crystal  symmetry  system  theory  remark  result  experiment
hexagonal rubidium antimonide  -  selenium-on-antimony substitution, sublattice concentration 1/6  AM05  doubtful: it includes the strain energy of another functional's geometry  substitution energy -1.1 eV  -
SrTiO3  P4mm  Sc substituting for Ti, 25% Sc  SCAN  doubtful: the moment doesn't fit the electron count, so bands are partly filled on this k-mesh  calculated widest gap near the Fermi level 2.769 eV; calculated gap between filled and empty levels 0.000 eV  undoped SrTiO3 (perovskite, Pm-3m): band gap 3.3 eV
monoclinic ReMoS4  Cc  -  r2SCAN+D3(BJ)  -  mean spacing of the layers 6.106 Å  -
rhombohedral PtTe  R-3m  (10-11) surface, slab thickness = 13.5 Å  PW91  -  calculated band gap 0.0 eV  bulk PtTe (R-3m): band gap 0 eV (a metal, no gap)
tetragonal Al2YInN4  P-42m  carbon-on-nitrogen substitution, 25% C substitution  PBE0@PBE  -  calculated gap between filled and empty levels 2.204 eV; net spin moment of the cell 1 μB; largest spin moment on one atom 0.228 μB  -
rhombohedral Zr4O4Te3S  R3  -  MACE-MPA-0 (machine-learned potential)  -  bulk modulus 120 GPa  -
orthorhombic AuCoSi2  Pmn21  (100) surface, slab thickness = 7.0 Å  DFT-r2SCAN  -  density of states within about 0.2 eV of the Fermi level 0.533 states/eV per atom  -
tetragonal TiZrHf2O8  P-42m  -  DFT-PBE  -  calculated widest gap near the Fermi level 3.426 eV; calculated gap between filled and empty levels 3.426 eV  -
monoclinic Al3Cu2Ag  C2  (100) surface, slab thickness = 6.8 Å  DFT-PBEsol  -  work function 4.5 eV  -
β-Ge3N4  P63/m  (0001) surface, 6.2 Å film  HSE06@PBE  -  ionization energy 7.0 eV  -
cubic TlScRb2Cl6  Fm-3m  -  PET-OMat-S+D3(BJ) (machine-learned potential)  -  volume 33 Å³ per atom  -
orthorhombic magnesium silicon nitride  -  -  DFT-PBEsol  -  density 3.132 g/cm³; mean distance to the nearest neighbour 1.827 Å; lattice constant a 5.277 Å; lattice constant b 6.470 Å; lattice constant c 4.994 Å; mean distance from Mg to its 4 nearest neighbours 2.092 Å  density 3140 kg/m³, or 3.14 g/cm³ (ceramic, 300 K), a = 5.272, b = 6.473, c = 4.986 Å (300 K, time-of-flight neutron powder diffraction, on the paper's own axes)